First-principles data

Task: estimate the r2SCAN meta-GGA result for the Ga2Te5 (100) surface (I4/m) (7.9 Å film).
Answer: ionization energy 5.59 eV

Task: estimate the PET-OMat-S (machine-learned potential) result for a neutral Ni vacancy (V_Ni) (site 2 of 3) in CoNi3Si4 (Pm) (32-atom cell, from the pure elements).
Answer: formation energy 1.91 eV

Task: estimate the DFT-LDA result for the FeCoNi (100) surface (Imm2) (4.8 Å film).
Answer: mean distance to the nearest neighbour 2.341 Å, distance between the film's outermost nuclei 3.478 Å and shortest distance between two atoms 2.310 Å

Q: What does DFT (PBEsol) give for neutral In on the Ga site (In_Ga) (next to 4 As) in InGa2NAs2 (P3m1) (24-atom cell)?
A: The mean outward shift of the defect site's first shell of neighbours is 0.120 Å and the largest shift of a host atom is 0.174 Å.

Q: What does DFT (PBE) give for the (110) surface of VB (Fm-3m) (7.6 Å film)?
A: The surface energy is 3.89 J/m².

Q: What does DFT (PBE) give for a neutral interstitial H atom (H_i) in ordered Al0.5Ga0.5P (P-4m2) (32-atom cell, from the pure elements)?
A: The formation energy is 1.89 eV.

Q: What does PET-OMat-S (machine-learned potential) give for the (11-20) surface of CuPt-ordered GaAlAs2 (R3m) (6.1 Å film)?
A: The surface energy is 0.67 J/m².

Q: What does MACE-MPA-0 (machine-learned potential) give for a Si atom occupying an Al lattice site (Si_Al) in AlB2P2As (Imm2) (1 in 5)?
A: The substitution energy is 0.51 eV.

Q: What does DFT-LDA give for the face-centered cubic Co (110) surface (3.7 Å film)?
A: The magnetic moment is 1.75 μB per atom.

Q: What does HSE06@PBE give for the CdZnSeTe (11-20) surface (R3m) (6.4 Å film)?
A: The computed band gap is 2.31 eV.

Task: estimate the DFT (PBEsol) result for the YAlO3 (11-20) surface (R-3c) (10.5 Å film).
Answer: electron affinity 2.50 eV

Q: What does HSE06@PBE give for a free-standing 2D crystal of ordered SnS0.5Se0.5 (Amm2) (3 layers) (remark: doubtful)?
A: The ionization energy is 4.53 eV.

Task: estimate the r2SCAN+D3(BJ) result for the 2H-CuInO2 (11-20) surface (6.6 Å film).
Answer: electron affinity 4.15 eV

Q: What does DFT-LDA give for the GeSb2Te4 (10-11) surface (R-3m) (7.6 Å film)?
A: The surface energy is 0.42 J/m².

Q: What does HSE06@PBE give for the GaAlO3 (11-20) surface (R3c) (7.3 Å film)?
A: The ionization energy is 8.38 eV.

Q: What does SevenNet-l3i5 (machine-learned potential) give for LiAg3H4F8 (R-3m)?
A: The volume is 13.3 Å³ per atom.

Task: estimate the DFT (PBEsol) result for Al2PSb (P3m1).
Answer: volume 24.5 Å³ per atom

Q: What does DFT (PBEsol) give for the (100) surface of CoFe (Cmmm) (4.2 Å film)?
A: The mean distance to the nearest neighbour is 2.373 Å, the distance between the film's outermost nuclei is 2.695 Å and the shortest distance between two atoms is 2.361 Å.

Q: What does AM05 give for HfWO4 (Pc) (remark: doubtful: it includes the strain energy of another functional's geometry)?
A: The energy of mixing from HfO2 and WO2 in the P21/c structure is 66.28 meV/atom.

Task: estimate the SevenNet-l3i5+D3(BJ) (machine-learned potential) result for Ge substituting for Sb (next to 1 Al and 3 Ga) in InGa2Al2Sb5 (R3m) (1 in 20).
Answer: substitution energy 0.14 eV

Q: What does DFT (PBEsol) give for Ge5SnSiC5 (Pm) (remark: doubtful: the cell and its end members may not have kept one structure)?
A: The energy of mixing from Ge5Si2C5 and Ge5Sn2C5 in the Pm structure is 87.73 meV/atom.

Q: What does DFT (PBEsol) give for a Ca atom occupying a K lattice site (Ca_K) in K2TaNbO6 (Fm-3m) (1 in 6) (remark: doubtful: it includes the strain energy of another functional's geometry)?
A: The substitution energy is -1.87 eV.

Task: estimate the DFT (PBE) result for a Sn atom occupying a Ga lattice site (Sn_Ga) in InGaZnO4 (R3m) (1 in 4).
Answer: computed widest gap near the Fermi level 0.865 eV and computed gap between filled and empty levels 0.000 eV
Experimentally, undoped InGaZnO4 (R-3m) has a band gap of 3.27 eV (powder, optical gap).

Task: estimate the GFN1-xTB (tight binding) result for InGaAl4As6 (C222).
Answer: shear modulus (Hill average) 23.00 GPa, Young's modulus (Hill average) 61.57 GPa, highest zone-centre vibration of the computed cell 359.6 cm⁻¹, energy of mixing from GaAl2As3 and InAl2As3 in the I-4m2 structure -28.60 meV/atom, Poisson's ratio (Hill average) 0.339 and Vickers hardness (empirical estimate) 3.472 GPa

Q: What does optB88-vdW give for a free-standing 2D crystal of TaS2 (R-3m) (4 layers)?
A: The density of states within about 0.2 eV of the Fermi level is 0.539 states/eV per atom.

Q: What does MACE-MPA-0+D3(BJ) (machine-learned potential) give for an As atom occupying a Se lattice site (As_Se) in ordered SnS1.5Se0.5 (P3m1) (1 in 4)?
A: The substitution energy is 1.44 eV.

Task: estimate the DFT-LDA result for a Sb atom occupying a Se lattice site (Sb_Se) in ordered CaTe0.75Se0.25 (Pm-3m) (1 in 4) (remark: doubtful: the moment doesn't fit the electron count, so bands are partly filled on this k-mesh).
Answer: computed widest gap near the Fermi level 1.047 eV and computed gap between filled and empty levels 0.000 eV

Q: What does PET-OMat-S (machine-learned potential) give for the ordered PtGe0.5Si0.5 (010) surface (Pmc21) (6.0 Å film)?
A: The surface energy is 1.44 J/m².

Task: estimate the DFT-LDA result for an Y atom occupying a Zr lattice site (Y_Zr) in ZrO2 (Ccce) (under +1.5% of biaxial strain in the (110) plane, 12.5% Y) (remark: doubtful).
Answer: net spin moment of the cell 0.000 μB and largest spin moment on one atom 0.000 μB

Task: estimate the MACE-MPA-0+D3(BJ) (machine-learned potential) result for an O atom occupying a N lattice site (O_N) (site 4 of 6) in ordered Ga0.5Al0.5N (Cm) (1 in 18).
Answer: substitution energy -1.99 eV

Task: estimate the r2SCAN+rVV10 result for a free-standing 2D crystal of GeBi2Te4 (R-3m) (2 layers).
Answer: electron affinity 4.21 eV

Task: estimate the PET-OMat-S (machine-learned potential) result for NiCu (C2/m).
Answer: volume 11.2 Å³ per atom